First-principles data

Compound & Space group & Case & experimental value & Method & Remark & Result \\
\hline
C$_{10}$H$_9$NO$_2$ & P2$_1$ & at 4 GPa & - & r2SCAN+D3(BJ) & without LO-TO splitting & highest zone-center phonon 3252 cm-1 \\
GaAlBi$_2$ & Ama2 & - & - & PBEsol & - & energy relative to the I-42d order -0.809 meV/atom \\
Pb$_2$SeTe & - & 2D form & - & PBEsol & doubtful & hole mass (harmonic mean over directions) 0.133 m_e \\
BaCaHgAs$_2$ & Cmc2$_1$ & - & - & HSE06 & doubtful: two programs disagree under PBEsol & lattice constant b 17.80 Å \\
9R-ZnS & R3m & - & ZnS (F-43m): Poisson's ratio 0.32 (295 K, Voigt-Reuss-Hill average of measured elastic constants); ZnS (phase not stated): longitudinal speed of sound 5.51 km/s; ZnS (sphalerite, F-43m): transverse speed of sound 2.56 km/s & r²SCAN & - & elastic constant C13 44.97 GPa; elastic constant C33 149.7 GPa; elastic constant C44 30.09 GPa; Poisson's ratio (Hill average) 0.304; longitudinal speed of sound in a polycrystal 5.514 km/s; transverse speed of sound in a polycrystal 2.928 km/s \\
MoSiGe & P3212 & +0.75% biaxial strain in the (11-20) plane & - & HSE06 & - & calculated band gap 0.5 eV \\
ScCuAlSn & Pmmm & - & - & HSE12s & - & lowest optical phonon at the zone centre (negative if imaginary) 61.31 cm⁻¹ \\
Rb$_2$AgP & Cmcm & - & - & HSE06 & - & calculated smallest direct gap 1.837 eV \\
NpP & Fm$\bar{3}$m & - & - & PBEsol & - & magnetic moment 1.8 μB/atom \\
Ge$_2$S$_3$Te & - & 2D form, +0.8% biaxial strain in its plane & - & HSE06 & - & calculated band gap 0.0 eV \\
YCu$_3$B$_2$ & P6/mmm & - & - & PBEsol & - & lowest optical phonon at the zone centre (negative if imaginary) 145.6 cm⁻¹ \\
titanite-type CaGe$_2$O$_5$ & C2/c & +1.8% shear strain between [100] and [010] & - & HSE06 & - & calculated smallest direct gap 4.657 eV; energy relative to the unstrained cell 0.696 meV/atom; shear stress 1.094 GPa \\
UPd5Al2 & I4/mmm & +2.25% biaxial strain in the (110) plane & - & HSE06 & - & magnetic moment 0.3 μB/atom \\
CuAl$_2$O$_4$ spinel & - & -1% uniaxial strain along [001] & - & r2SCAN+SOC & - & largest orbital moment on one atom, in size 0.110 μB \\
Sn2TiS4Se2 & P3m1 & - & - & PET-MAD-S 1.6+D3(BJ) (machine-learned potential) & - & bulk modulus 39 GPa \\
MgPb$_3$TeSe$_3$ & Pm & - & - & HSE06 & - & calculated band gap 0.7 eV \\
C$_{12}$H$_{12}$N$_2$Po$_2$ & P$\bar{1}$ & - & - & LDA & - & hole mass (harmonic mean over directions) 0.737 m_e \\
Cd3Se2Te & P2/m & - & - & WC & - & density of states within about 0.4 eV of the Fermi level 0.325 states/eV per atom \\
Ni$_7$Cu$_2$ & C2/m & on the lattice of Pd7Cu2 & - & AM05 & - & calculated band gap 0.0 eV \\
Pt$_2$Pb$_3$ & P$\bar{3}$m1 & - & - & r²SCAN & - & calculated band gap 0.0 eV \\
Sn$_2$STe & R$\bar{3}$m & - & - & r2SCAN+rVV10 & - & density 5.942 g/cm³; mean distance to the nearest neighbour 2.977 Å; lattice constant a 4.297 Å; lattice constant c 20.82 Å; shortest distance from Sn to another atom 2.924 Å \\
AlB$_4$N$_2$P$_3$ & R3m & - & - & MACE-MPA-0 (machine-learned potential) & doubtful: it includes the strain energy of another functional's geometry & formation energy -0.2 eV/atom \\
Ru$_4$SiGe & Pmc2$_1$ & - & - & LDA & - & calculated band gap 0.0 eV \\
K$_3$MnCl$_5$ & I4/mcm & spins alternating (101) planes & - & HISS & - & calculated band gap 6.3 eV \\